Calculated properties

crystal	symmetry	system	functional	cell volume per atom [Å³ per atom]	expt.
C4H12Br4FeP	F-43m	at 2 GPa	HSE06+D3	13.3	-
tetragonal CsNa2VO4	I-42m, No. 121	-	SCAN+rVV10	16.3	-
ScInSe2	R3m	-	DFT (r2SCAN)	25.6	-
triclinic HgGaCl4	P-1, No. 2	-	DFT (LDA)	23.7	-
monoclinic LiMgAg2Au3	C2, No. 5	-	DFT (PBEsol)	17.9	-
MoRuIrO6	P3m1	-2.4% biaxial strain in the (0001) plane	DFT (r2SCAN)	9.5	-
tetragonal IrPd2	I4/mmm, No. 139	12 GPa	DFT (PBEsol)	13.8	-
trigonal CoNi4Ru2Al4	P3m1, No. 156	-	PET-OMat-S (machine-learned potential)	13.0	-
rhombohedral HgZn6S7	R3m, No. 160	-	DFT (r2SCAN)	20.4	-
CsCl-type InSe	Pm-3m	-	DFT (PBEsol)	22.5	-
orthorhombic W3Mo4	Fmm2, No. 42	6 GPa	MACE-MPA-0 (machine-learned potential)	15.6	-
Cd2Hg4Se3S3	P1	-	Stillinger-Weber (force field)	26.5	-
tetragonal Zr3NbFe2	P4/mmm, No. 123	-	SevenNet-0 (machine-learned potential)	17.9	-
VGe2	P6222	-	DFT (r2SCAN)	14.4	-
tetragonal AgPbSeF	P4/nmm, No. 129	-2% (001) biaxial strain	DFT (r2SCAN)	20.0	-
orthorhombic TaCu6Al5	Cmmm, No. 65	-	DFT (r2SCAN)	13.4	-
C3H6MoN2O6	P21/m	at 4.5 GPa	r²SCAN+rVV10	8.8	C3H6MoN2O6 (P21/m) at ambient pressure: volume = 10.82 Å³/atom (173 K, diffraction)
trigonal AgNi8CuSn2	P3m1, No. 156	-	r²SCAN+rVV10	12.4	-
orthorhombic Co6Zn2CdSi3	Cmmm, No. 65	-	PET-OMat-S (machine-learned potential)	11.8	-
ZrIr2Pd	P4/mmm	-	PET-OMAD-S (machine-learned potential)	15.3	-
monoclinic Ni5Si2	C2/c, No. 15	-	optPBE-vdW	11.3	-
monoclinic C20H8N2S4	P21, No. 4	4.5 GPa	HSE06+D3(BJ)	9.8	C20H8N2S4 (P21) at ambient pressure: volume = 12.16 Å³/atom (298 K, diffraction)
MgAg2F8	I422	-	DFT (r2SCAN)	12.7	-
cubic Sn3MgS4	Pm-3m, No. 221	-	DFT (r2SCAN)	22.9	-